Crystal, Space group, Method, Remark, Result, expt.
hexagonal CaZnNCl, P6₃mc, r²SCAN, -, magnetic moment 0.00 μB/atom, -
defect chalcopyrite ZnAl₂Se₄, -, r²SCAN, -, electronic dielectric constant 5.64; frequency of the lowest Γ-point optical mode 85 cm^-1; highest Γ-point phonon frequency including LO–TO splitting 399 cm^-1; Pekar factor 1/ε_∞ − 1/ε_0 0.0569, -
MoZn9, R3m, r²SCAN, -, calculated density 7.96 g/cm^3; cohesive energy 1.84 eV/atom; total density of states (TDOS) at E_F 0.334 per eV per atom, -
tetragonal Li₂TeCl₆, P4₂/mnm, HSE, -, calculated band gap 3.39 eV, -
Te2SO7, Pmn21, r2SCAN+rVV10, -, mean atomic volume 14.2 A^3/atom, volume 14.33 Å³/atom (diffraction)
Mg2ScTaO6, R32, r2SCAN+rVV10, -, magnetic moment 0.00 μB/atom, -
rhombohedral Li₅H₄F, R3m, "r2SCAN, for one domain at 0 K", -, absolute value of the piezoelectric charge constant d_33 along the c axis 28.4 pC/N, -
Li5Cu3Co2O10, R-3m, r2SCAN+U, the magnetic order is undecided, max. atomic moment 1.02 μ_B; magnetic polarization J 0.14 T; min(E_non-FM) − E_FM -8 meV per magnetic atom, -
orthorhombic SnI₂Cl₄, C222, GGA-PBE, -, calculated density 2.36 g/cm^3; E_hull (compound itself excluded from the hull) 9 meV per atom; cohesive energy 2.34 eV/atom; total density of states (TDOS) at E_F 0.00 per eV per atom, -
tetragonal Cs₃In₄Bi₄, I4/mmm, GGA-PBE, -, formation energy -0.30 eV/atom, -
orthorhombic Ba₂(CN₂)F₂, Fmm2, HSE, -, calculated minimum direct band gap 4.36 eV, -
triclinic Rb₇NaZn₂O₆, P1̄, r2SCAN+rVV10, -, formation energy -1.40 eV/atom, -
orthorhombic Sr₃GeO, Pnma, r2SCAN+rVV10, -, mean atomic volume 25.4 A^3/atom, volume 25.73 Å³/atom (diffraction)
orthorhombic Na₂AgBi, Cmcm, r²SCAN, -, mean atomic volume 27.4 A^3/atom, -
trigonal La₃Ga₂AlH₁₈, P3̄, r²SCAN, -, calculated density 4.30 g/cm^3, -
Cs2Nb3Sn5Br, P-6m2, "r2SCAN, from the Fermi surface", -, ⟨ω_p⟩ 3.24 eV, -